Computed values

1. CrTe3Tl3 (P6_3/m): DFT (r2SCAN) volume 35.0 Å3/atom
2. Al3FO4 (P-1): r2SCAN+rVV10 volume 8.9 Å3/atom
3. AuLiS2 (C2/m): hybrid DFT (HSE06) volume 19.5 Å3/atom
4. N3NbTa2 (P-62m): DFT (r2SCAN) volume 10.8 Å3/atom
5. W5BP3 (P63/mcm): DFT (PBE) volume 13.6 Å3/atom
6. Al2Si2O5(OH)4·H2O (P1): r2SCAN+rVV10 volume 9.7 Å3/atom
7. perovskite thallium manganese fluoride: hybrid DFT (HSE06) volume 15.6 Å3/atom
8. P2O5 (phosphorus pentoxide) (Pmn2_1): r2SCAN+rVV10 volume 13.8 Å3/atom [measured: P2O5 (Pnma): volume = 11.69 Å³/atom (diffraction)]